Calculated properties

Formula  Symmetry  System  Theory  Calculated band gap [eV]  observed
Sc$_3$CuAl$_2$  -  (101)-oriented film, film thickness ~12 Å, {310}-oriented with respect to the parent cubic axes  HSE06  0.00  -
Ba2CdB2O6  -  (100) film, about 8 Å thick  HSE12s  4.35  -
Ti$_2$MoNi (110)  P4/mmm  4.4 Å thin film  PBEsol+DMFT  0.00  -
La2PtPd2  Immm  (001) surface, 4.0 Å film  HSE06  0.00  -
RhCoAl$_2$  Fm$\bar{3}$m  -  HSE06  0.00  -
Ca$_3$Ga$_2$O$_6$ (101)  I4/mmm  7.4 Å thin film  r²SCAN  2.50  -
VPdTe$_4$  Cm  2D sheet, thickness 1 layer  HSE06+D3(BJ)  0.00  -
RuAl$_6$Si$_2$ (10$\bar{1}$0)  P$\bar{6}$2m  17.5 Å thin film  HISS  0.00  -
Ba3In2Ge4  C2/m  (001) surface, 17.4 Å film  LDA  0.00  -
Ti2Pt12ZnGa  I4/mmm  -  r²SCAN  0.00  -
Mg₂Zn₆SeSTe₆  Cm, monoclinic  -  HSE06  2.22  -
La$_2$LuScO$_6$  P$\bar{6}$m2  -  HSE06  4.89  -
BaZrN2  P4/nmm  (100) surface, 10.3 Å film  HSE06  2.02  bulk BaZrN2 (P4/nmm): band gap = 1.97 eV (polycrystal, optical absorption edge)
Ga2GeBi  I-42d  -  HISS  0.00  -
Ti$_3$Ru$_2$Cu  P4/mmm  -  WC  0.00  -
MnCoPtGa (110)  F$\bar{4}$3m  8.4 Å thin film  HSE06  0.00  -
SrNi$_4$Ga$_2$ (101)  I4/mcm  13.1 Å thin film  HSE06  0.00  -
CoCuCrS$_4$  P222  -  LDA+SOC  0.00  -
Te (311)  Pm$\bar{3}$m  9.5 Å thin film  MS2  0.00  bulk Te (P3121): band gap = 0.32 eV (298 K)
WRu$_5$Al$_4$  P4/mmm  -  r²SCAN  0.00  -
Cd$_2$Sn$_4$Se$_5$S  Cmmm  -  HSE06  0.00  -
Li$_2$SnS$_2$Se  Cmc2$_1$  -  PBEsol  2.06  -
IrCo$_2$Pt (100)  P4/nmm  7.4 Å thin film  PBEsol+DMFT  0.00  -
MgZn2Al2  I4/mmm  -  HSEsol  0.00  -
rock-salt GaTe  Fm-3m  (110) surface, 10.2 Å film  HSE06  0.00  bulk GaTe (monoclinic layered, C2/m): band gap = 1.66 eV (photoluminescence)
ordered Sr$_{2.5}$Ca$_{0.5}$Zn$_2$ (110)  P4/mmm  5.4 Å thin film  HSE06  0.00  -
Y$_3$Ge$_2$Si$_2$ (001)  C2/m  6.7 Å thin film  HSE06  0.00  -
BaAl$_2$Te$_4$  P4/nbm  -  HISS  2.59  -
YBiV$_2$O$_8$ (100)  I$\bar{4}$m2  3.6 Å thin film  HSE12+SOC  4.62  bulk Bi0.5Y0.5VO4 (alloy, I41/amd): band gap = 2.7 eV (diffuse reflectance onset)
Sr$_2$HgAsSb (100)  Cmc2$_1$  4.6 Å thin film  PBEsol  0.23  -
Cs₂AgIrCl₆  Fm3̄m, cubic  -  sX-LDA  2.07  -
RbHgF$_2$Br (110)  P2$_1$/m  15.6 Å thin film  HSE06  3.87  -